DFT results

[r2SCAN+SOC] Cu3Au-type PdCu3, Lu-on-Pd substitution (Lu_Pd), 1-in-8 replacement: mean density of states in a window of roughly ±0.4 eV centred on EF = 0.335 states/eV per atom
[r²SCAN] MgCu5 (space group P6/mmm), neutral Mg vacancy, 36-atom cell: mean density of states in a window of roughly ±0.4 eV centred on EF = 0.315 states/eV per atom
[optB88-vdW] monoclinic CaFe4Al8 (space group No. 12): mean density of states in a window of roughly ±0.4 eV centred on EF = 0.627 states/eV per atom, spin polarization ratio near the Fermi energy = -22.50 %, maximum site-projected spin moment = 1.338 μB [measured: CaFe4Al8 (I4/mmm): ordered moment 0.714 μB (for Fe, 4 K, neutron powder diffraction)]
[PBEsol] tetragonal BaAg2Zn2 (space group No. 139): mean density of states in a window of roughly ±0.4 eV centred on EF = 0.495 states/eV per atom
[r2SCAN+SOC] tetragonal Sc2Rh5B2Si (space group No. 127), Al-on-B substitution (Al_B), 1-in-8 replacement: mean density of states in a window of roughly ±0.4 eV centred on EF = 0.264 states/eV per atom
[HSE06] PdNi7Ge4 (space group Pm), Fe substituting for Ni (site 2 of 7), 1 in 14: mean density of states in a window of roughly ±0.4 eV centred on EF = 0.269 states/eV per atom
[PBEsol] MgAg11Bi4Se16 (space group I-4m2): mean density of states in a window of roughly ±0.4 eV centred on EF = 0.546 states/eV per atom
[PBEsol] tetragonal Hf2NbAl (space group No. 123), neutral Hf vacancy defect (Vac_Hf), supercell of 32 atoms: mean density of states in a window of roughly ±0.4 eV centred on EF = 0.977 states/eV per atom
[r2SCAN+SOC] Ag12AlSn3 (space group P4/mmm) (remark: doubtful): mean density of states in a window of roughly ±0.4 eV centred on EF = 0.263 states/eV per atom
[N12] orthorhombic Au8Ag3Al2 (space group No. 65): mean density of states in a window of roughly ±0.4 eV centred on EF = 0.299 states/eV per atom
[r2SCAN+rVV10] tetragonal Fe4CoAl (space group No. 123), neutral Fe vacancy defect (Vac_Fe) (14-fold site), supercell of 24 atoms: mean density of states in a window of roughly ±0.4 eV centred on EF = 0.529 states/eV per atom, spin polarization ratio near the Fermi energy = -40.75 %, total magnetic moment per cell = 45.38 μB, maximum site-projected spin moment = 2.956 μB
[r2SCAN+D3(BJ)-ATM] rhombohedral PdRhSe3 (space group No. 148), neutral Rh vacancy defect (Vac_Rh), supercell of 30 atoms: mean density of states in a window of roughly ±0.4 eV centred on EF = 0.484 states/eV per atom
[PBEsol] VNi7 (space group P-6m2), neutral V-on-Ni antisite (site 1 of 3), 24-atom cell: mean density of states in a window of roughly ±0.4 eV centred on EF = 1.258 states/eV per atom
[optB88-vdW] TiNi (space group Cmcm): mean density of states in a window of roughly ±0.4 eV centred on EF = 1.020 states/eV per atom
[HSE06] WMoRuNi (space group Pmmm): mean density of states in a window of roughly ±0.4 eV centred on EF = 0.453 states/eV per atom
[r²SCAN] rhombohedral ordered Ca2AgIn0.5Ga0.5 (space group No. 166), Si-on-Ga substitution (Si_Ga), 1-in-4 replacement: mean density of states in a window of roughly ±0.4 eV centred on EF = 0.566 states/eV per atom